Simulation summary

CaBe2Zn9 (I4_1/amd, #141)
functional: r2SCAN meta-GGA
cell volume per atom: 14 Å³ per atom

manganese(II) telluride (P4/nmm, #129)
functional: r²SCAN+rVV10
net magnetic moment μ: 0.0 μB/atom

CdO (Fm-3m)
functional: HSE06 hybrid DFT
cell volume per atom: 13 Å³ per atom
experiment: volume 12.94 Å³/atom (diffraction)

Pb4MgSeS4 (I4/m, #87)
functional: r²SCAN+rVV10
remark: without LO-TO splitting
highest phonon wavenumber at q = 0 (without LO–TO splitting): 232 cm⁻¹

NdB2C (P4_2/mbc, #135)
functional: r2SCAN meta-GGA
cell volume per atom: 12 Å³ per atom

NdCrB4 (Pbam)
functional: HSE06 hybrid DFT
remark: 4f levels left out
calculated bandgap energy: 0.0 eV

FeZn3 (Pm-3m, #221), j: 0.65, double counting: fixed, bands: r2scan, kelvin: 600
functional: r²SCAN+DMFT at 600 K with J = 0.65 eV and a fixed double counting
remark: with mostly assumed scattering
electronic thermal conductivity κ_e in the paramagnetic state at 600 K from DMFT: 20.2 W/(m K)

NbNOF6 (R3, #146), (12-32)-oriented surface
functional: r²SCAN+rVV10
remark: perhaps lowered by a distortion
surface energy per unit area: 0.1 J/m^2

MoRe3Os4 (P-6m2, #187)
functional: r2SCAN meta-GGA
crystallographic density D_x: 20.34 g/cc
ΔE vs. competing phases: 69 meV atom⁻¹
E_coh: 7.61 eV per atom
density of states at the Fermi energy: 0.73 per eV per atom

RhCuAl3 (P3m1, #156)
functional: r2SCAN meta-GGA
bulk modulus: 135 GPa

Bi2TeSe2 (R3m), (0001) surface
functional: r2SCAN meta-GGA
surface energy per unit area: 0.1 J/m^2

SrLa2Se2S2 (Fdd2, #43)
functional: HSE06 hybrid DFT
net magnetic moment μ: 0.0 μB/atom

Ni7Pd (Fm-3m, #225)
functional: r2SCAN meta-GGA
calculated bandgap energy: 0.0 eV

PbSb2Te (R3m, #160)
functional: r²SCAN+rVV10
cell volume per atom: 33 Å³ per atom

aluminium tantalate (Pbcn, #60)
functional: HSE06 hybrid DFT
cell volume per atom: 10 Å³ per atom
experiment: volume 10.06 Å³/atom (diffraction)

Mg2GaSbN4 (Pc)
functional: r2SCAN meta-GGA
cell volume per atom: 13 Å³ per atom

CdZnO2 (Pmc2_1, #26)
functional: r2SCAN meta-GGA
bulk modulus: 94 GPa

LiVS2 (R3m), temperature: 300
functional: HSE06 hybrid DFT
4ph share of the total scattering rate of heat-carrying phonons at 300 K (HSE06 phonon BTE): 14.7 %
phonon mean free path at 50% cumulative lattice thermal conductivity at 300 K (BTE, HSE06): 16.8 nm

MnCu3 (I4/mmm), (001) surface
functional: r2SCAN meta-GGA
surface energy per unit area: 1.8 J/m^2

MgHgAs8 (P2_1, #4), temperature: 600, bands: hse06, carriers: electrons, doping: 19
functional: perturbation theory (r²SCAN)
ion-clamped dielectric constant passed to AMSET: 15.2

Tb4Ga2O9 (P2_1/c, #14), temperature: 300
functional: r2SCAN meta-GGA
four-phonon scattering fraction for heat-carrying modes at 300 K from the Boltzmann transport equation with r2SCAN: 22.0 %
phonon mean free path at which the normalized cumulative κ_L reaches 0.5 (BTE with r2SCAN, T = 300 K): 15.1 nm

Cu6ZnAl (Fm-3m, #225), (110)-oriented surface
functional: r2SCAN meta-GGA
surface energy per unit area: 1.7 J/m^2

Na2PdTeSe (Imm2, #44), (011)-oriented surface
functional: r²SCAN+rVV10
surface energy per unit area: 0.3 J/m^2

Pr2Dy2Bi2O8BrCl (P4mm)
functional: HSE06 hybrid DFT
cell volume per atom: 18 Å³ per atom

TiTaBi2 (P4mm, #99)
functional: r2SCAN meta-GGA
phonon-limited electrical resistivity at 300 K in the lowest-resistivity direction: 10.69 μΩ-cm
maximum-to-minimum directional resistivity ratio: 21.88
ρ_ph(77 K) from Ziman's formula with r2SCAN: 3.03 μΩ-cm
phonon-limited temperature coefficient of resistivity α (r2SCAN, 300 K): 0.352 % per K
Drude mean free time of electrons at 300 K from the r2SCAN functional: 23.2 fs
ħω_p (r²SCAN): 3.67 eV

nickel monosulfide (Fm-3m, #225)
functional: r2SCAN meta-GGA
E_form: -0.4 eV per atom
experiment: NiS (millerite, R3m): formation enthalpy -82 kJ/mol (298.15 K)

Sc2O3 (C2/m), temperature: 300
functional: Boltzmann equation in PET-MAD, on a structure that the potential relaxed and DFT didn't
proportion of lattice thermal conductivity due to interband phonon tunnelling at 300 K (Boltzmann transport, machine-learned interatomic potential): 6.33 %
4ph share of the total scattering rate of heat-carrying phonons at 300 K (phonon BTE with an ML potential): 6.7 %
phonon mean-free-path at a normalised accumulated thermal conductivity of 0.5 at 300 K (Peierls–Boltzmann equation, ML interatomic potential): 17.5 nm
κ_L along a at 300 K (MLIP, BTE): 8.10 W/(m K)
MLIP-based phonon thermal conductivity in the b direction at 300 K from Boltzmann transport theory: 10.79 W/(m K)
lattice thermal conductivity along the c axis at 300 K (BTE, MLIP): 6.94 W/(m K)
experiment: Sc2O3 (Ia-3): thermal conductivity 18 W/(m K) (single crystal, undoped); Sc2O3 (bixbyite, Ia-3): thermal conductivity 17 W/(m K) (298 K)

La2MnTiO6 (P21/c)
functional: r²SCAN+U
Λ_50 (r2SCAN+U phonon BTE, 300 K): 43.0 nm
Γ_4ph/Γ_total of heat-carrying phonons at 300 K (r2SCAN+U, BTE): 5.7 %
ratio of lattice thermal conductivity to linear thermal expansion coefficient at 300 K (r2SCAN+U): 0.41 MW/m

Cu3TiO4 (P2/m)
functional: r²SCAN+U
shear modulus G: 41 GPa
elastic modulus: 113 GPa

NaLi2Ti4O8 (P-4m2, #115)
functional: r2SCAN meta-GGA
maximum local moment m_max: 0.33 μ_B
saturation magnetic polarisation J_s: 0.00 T
modulus of the electron spin polarization P(E_F): 0.00 %
energy of the lowest non-ferromagnetic order relative to the ferromagnetic state: -7 meV per magnetic atom

HfRhBi (F-43m), (100) surface
functional: r²SCAN+rVV10
surface energy per unit area: 1.8 J/m^2

SrLaNiO4 (I4mm, #107)
functional: r2SCAN meta-GGA
calculated bandgap energy: 0.0 eV